Relaxed structures from a DFT study of Cl on P's site in InP (F-43m)

They can include metastable forms and reference structures, such as a clean host or a free molecule. Learned potentials proposed many of the starting structures, and made any amorphous part.

A periodic cell (ClIn27P26, charge -2), relaxed in r2SCAN+rVV10 with forces of up to 0.13 eV/Å left:
54
Lattice="-8.8286 0 8.8286 0 8.8286 8.8286 -8.8286 8.8286 0" pbc="T T T"
In -0.187 0.446 0.346
In -8.543 11.06 2.666
In -6.241 9.267 3.138
P -4.401 4.422 4.382
P -10.261 10.18 4.37
P -7.415 7.335 4.455
In -2.747 3.001 5.685
In -5.902 5.893 5.838
In -2.939 8.78 5.87
In -8.905 8.747 5.968
In -14.771 8.825 5.962
P -12.989 10.3 7.111
P -7.375 4.399 7.329
P -7.377 10.281 7.347
P -10.269 13.257 7.335
P -4.428 7.322 7.358
P -10.344 7.275 7.467
In -5.475 3.19 8.42
In -5.893 8.833 8.822
In -8.823 11.779 8.823
In -11.734 14.728 8.83
In -11.783 3.016 8.852
In -8.862 5.787 8.925
In -14.78 6.072 8.896
In -11.848 8.815 8.895
Cl -15.095 9.793 9.247
P -7.358 7.334 10.299
P -10.293 10.294 10.302
P -4.419 10.279 10.312
P -13.213 13.238 10.318
P -7.382 13.268 10.315
P -10.349 16.172 10.342
P -10.197 4.245 10.435
P -13.338 7.484 10.483
In -11.76 5.884 11.679
In -8.843 8.805 11.785
In -11.762 11.737 11.804
In -5.893 11.78 11.756
In -14.81 14.626 11.806
In -8.873 14.715 11.801
In -11.861 17.58 11.839
P -16.313 13.087 13.145
P -10.298 7.312 13.242
P -7.358 10.293 13.237
P -13.203 10.339 13.345
P -10.333 13.248 13.277
P -13.349 16.111 13.29
In -8.865 11.734 14.703
In -14.737 11.851 14.724
In -17.562 14.729 14.71
In -11.828 14.699 14.772
P -10.408 10.333 16.141
P -13.337 13.314 16.284
P -16.357 16.33 16.292

A periodic cell (ClIn27P26, charge -1, atomic moments summing to 0.5 μB), relaxed in r2SCAN+rVV10 with forces of up to 0.13 eV/Å left:
54
Lattice="-8.8286 0 8.8286 0 8.8286 8.8286 -8.8286 8.8286 0" pbc="T T T"
In -0.141 0.246 0.236
In -8.573 11.124 2.703
In -6.134 9.088 3.082
P -4.411 4.432 4.388
P -10.291 10.212 4.394
P -7.445 7.35 4.456
In -2.79 3.008 5.728
In -5.885 5.932 5.834
In -14.773 8.827 5.957
In -8.924 8.78 5.975
P -13.033 10.304 7.151
P -7.371 4.443 7.317
P -4.421 7.359 7.356
P -7.38 10.288 7.352
P -10.278 13.263 7.351
P -10.351 7.286 7.462
In -5.489 3.23 8.432
In -2.902 5.934 8.819
In -5.899 8.842 8.829
In -8.829 11.778 8.828
In -11.779 3.009 8.87
In -8.86 5.807 8.918
In -14.763 6.013 8.884
In -11.84 8.823 8.889
Cl -15.179 9.823 9.289
P -7.359 7.342 10.299
P -10.297 10.294 10.302
P -4.421 10.285 10.316
P -13.203 13.273 10.315
P -7.379 13.256 10.318
P -10.186 4.249 10.427
P -13.317 7.437 10.449
P -10.351 16.179 10.382
In -11.742 5.87 11.712
In -8.837 8.813 11.779
In -11.763 11.753 11.78
In -5.893 11.778 11.767
In -14.804 14.644 11.8
In -8.866 14.689 11.802
In -11.876 17.609 11.859
P -16.302 13.089 13.136
P -10.298 7.334 13.243
P -7.359 10.293 13.242
P -13.232 10.347 13.299
P -10.336 13.237 13.282
P -13.35 16.116 13.3
In -11.763 8.821 14.701
In -8.839 11.75 14.707
In -14.749 11.841 14.721
In -17.598 14.7 14.689
In -11.824 14.702 14.767
P -10.359 10.345 16.177
P -13.317 13.284 16.266
P -16.326 16.264 16.266

A periodic cell (ClIn27P26, charge -2), relaxed in HSE06:
54
Lattice="-8.8286 0 8.8286 0 8.8286 8.8286 -8.8286 8.8286 0" pbc="T T T"
In -0.193 0.447 0.358
In -8.553 11.053 2.673
In -6.254 9.272 3.144
P -4.387 4.431 4.368
P -10.269 10.189 4.374
P -7.408 7.327 4.452
In -2.764 2.994 5.702
In -5.895 5.888 5.838
In -2.928 8.786 5.862
In -8.893 8.754 5.954
P -13.005 10.288 7.128
P -7.376 4.41 7.336
P -7.371 10.286 7.347
P -10.258 13.265 7.325
P -4.424 7.331 7.355
P -10.333 7.286 7.452
In -5.487 3.183 8.431
In -5.897 8.828 8.831
In -8.822 11.782 8.827
In -11.733 14.725 8.826
In -11.769 3.026 8.86
In -8.878 5.786 8.927
In -14.765 6.075 8.884
In -11.85 8.796 8.896
Cl -15.106 9.803 9.252
P -7.364 7.322 10.303
P -10.298 10.288 10.298
P -4.413 10.287 10.307
P -13.217 13.244 10.316
P -7.368 13.277 10.304
P -10.345 16.165 10.337
P -10.19 4.244 10.45
P -13.353 7.488 10.487
In -11.757 5.893 11.657
In -8.845 8.802 11.785
In -11.766 11.739 11.803
In -5.893 11.782 11.757
In -14.809 14.625 11.817
In -8.871 14.708 11.8
In -11.851 17.584 11.828
P -16.327 13.089 13.136
P -10.294 7.297 13.237
P -7.357 10.289 13.241
P -13.208 10.338 13.343
P -10.336 13.248 13.281
P -13.336 16.117 13.283
In -8.864 11.737 14.709
In -14.748 11.858 14.709
In -17.543 14.733 14.707
In -11.833 14.697 14.778
In -14.775 17.636 14.792
P -10.406 10.333 16.149
P -13.339 13.295 16.281
P -16.36 16.329 16.304

A periodic cell (ClIn27P26, charge -1, net moment 1 μB), relaxed in HSE06:
54
Lattice="-8.8286 0 8.8286 0 8.8286 8.8286 -8.8286 8.8286 0" pbc="T T T"
In -0.148 0.235 0.229
In -8.574 11.13 2.705
In -5.892 2.951 2.94
In -6.132 9.082 3.086
P -4.4 4.436 4.382
P -10.286 10.223 4.392
P -7.44 7.347 4.455
In -2.8 2.997 5.738
In -5.881 5.927 5.835
In -14.77 8.816 5.954
In -8.916 8.787 5.966
P -13.048 10.301 7.166
P -7.371 4.448 7.319
P -10.272 13.266 7.34
P -4.417 7.365 7.354
P -7.375 10.292 7.352
P -10.339 7.291 7.453
In -5.503 3.222 8.446
In -2.901 5.928 8.817
In -5.904 8.838 8.836
In -8.829 11.78 8.827
In -11.768 3.017 8.878
In -8.869 5.804 8.922
In -14.756 6.015 8.875
In -11.839 8.812 8.886
Cl -15.193 9.833 9.298
P -7.366 7.334 10.305
P -10.3 10.292 10.299
P -4.418 10.291 10.312
P -13.205 13.276 10.316
P -7.37 13.26 10.31
P -10.184 4.251 10.439
P -13.326 7.44 10.446
P -10.351 16.175 10.38
In -11.743 5.875 11.697
In -8.84 8.813 11.782
In -11.766 11.751 11.783
In -14.808 14.64 11.809
In -8.863 14.687 11.801
In -11.864 17.618 11.852
P -16.316 13.09 13.133
P -10.295 7.321 13.241
P -7.357 10.291 13.246
P -13.239 10.347 13.303
P -10.34 13.241 13.284
P -13.338 16.12 13.287
In -11.756 8.822 14.694
In -14.76 11.848 14.713
In -8.841 11.752 14.709
In -17.584 14.705 14.689
In -11.829 14.702 14.775
P -10.362 10.345 16.181
P -13.318 13.271 16.266
P -16.324 16.267 16.271

A periodic cell (ClIn27P26, charge -2), relaxed in DD-RSH-CAM:
54
Lattice="-8.8286 0 8.8286 0 8.8286 8.8286 -8.8286 8.8286 0" pbc="T T T"
In -0.186 0.448 0.355
In -8.547 11.059 2.667
In -6.252 9.272 3.137
P -4.388 4.434 4.368
P -7.405 7.331 4.447
P -10.263 10.192 4.367
In -2.759 2.997 5.698
In -5.898 5.887 5.839
In -2.927 8.782 5.861
In -8.896 8.752 5.954
P -13.001 10.287 7.123
P -7.38 4.409 7.339
P -7.37 10.287 7.342
P -10.257 13.267 7.326
P -4.425 7.329 7.356
P -10.335 7.285 7.457
In -5.488 3.179 8.431
In -5.897 8.83 8.83
In -8.821 11.782 8.825
In -11.733 14.724 8.829
In -11.764 3.029 8.861
In -8.88 5.783 8.933
In -14.766 6.082 8.885
In -11.855 8.794 8.899
Cl -15.105 9.801 9.251
P -7.363 7.324 10.302
P -10.298 10.287 10.296
P -4.408 10.288 10.305
P -13.22 13.243 10.32
P -7.366 13.278 10.302
P -10.34 16.169 10.334
P -10.185 4.239 10.461
P -13.359 7.492 10.497
In -11.758 5.893 11.655
In -8.845 8.801 11.785
In -11.764 11.737 11.803
In -5.892 11.782 11.756
In -14.815 14.623 11.819
In -8.87 14.708 11.798
In -11.851 17.582 11.83
P -16.339 13.084 13.131
P -10.294 7.293 13.237
P -7.355 10.287 13.241
P -13.209 10.335 13.343
P -10.337 13.249 13.281
P -13.34 16.116 13.285
In -8.864 11.734 14.708
In -14.749 11.861 14.704
In -17.541 14.733 14.707
In -11.835 14.696 14.78
In -14.777 17.634 14.798
P -10.406 10.33 16.149
P -13.342 13.296 16.285
P -16.37 16.333 16.31

A periodic cell (ClIn27P26, charge -1, net moment 1 μB), relaxed in DD-RSH-CAM:
54
Lattice="-8.8286 0 8.8286 0 8.8286 8.8286 -8.8286 8.8286 0" pbc="T T T"
In -0.141 0.241 0.234
In -8.566 11.128 2.696
In -5.891 2.951 2.939
In -6.136 9.086 3.079
P -4.401 4.438 4.382
P -10.279 10.226 4.385
P -7.44 7.35 4.452
In -2.795 3 5.733
In -5.884 5.927 5.834
In -14.772 8.815 5.959
In -8.918 8.786 5.967
P -13.043 10.301 7.161
P -7.375 4.447 7.321
P -7.374 10.293 7.348
P -10.271 13.268 7.341
P -4.417 7.364 7.354
P -10.341 7.29 7.457
In -5.504 3.219 8.447
In -2.901 5.928 8.82
In -5.903 8.84 8.835
In -8.828 11.78 8.826
In -11.764 3.02 8.88
In -8.871 5.801 8.927
In -14.756 6.02 8.876
In -11.844 8.811 8.889
Cl -15.19 9.832 9.295
P -7.365 7.335 10.304
P -10.299 10.29 10.297
P -4.415 10.292 10.311
P -13.208 13.276 10.32
P -7.368 13.261 10.307
P -10.348 16.179 10.38
P -10.177 4.245 10.45
P -13.331 7.443 10.454
In -11.742 5.874 11.695
In -8.84 8.812 11.782
In -11.765 11.749 11.783
In -14.813 14.637 11.811
In -8.862 14.686 11.8
In -11.865 17.617 11.855
P -16.327 13.084 13.126
P -10.295 7.318 13.241
P -7.355 10.289 13.245
P -13.241 10.344 13.301
P -10.341 13.242 13.285
P -13.342 16.119 13.289
In -11.755 8.821 14.693
In -8.841 11.75 14.709
In -14.761 11.852 14.708
In -17.581 14.704 14.688
In -11.831 14.702 14.776
P -10.36 10.342 16.183
P -13.32 13.271 16.269
P -16.333 16.27 16.276
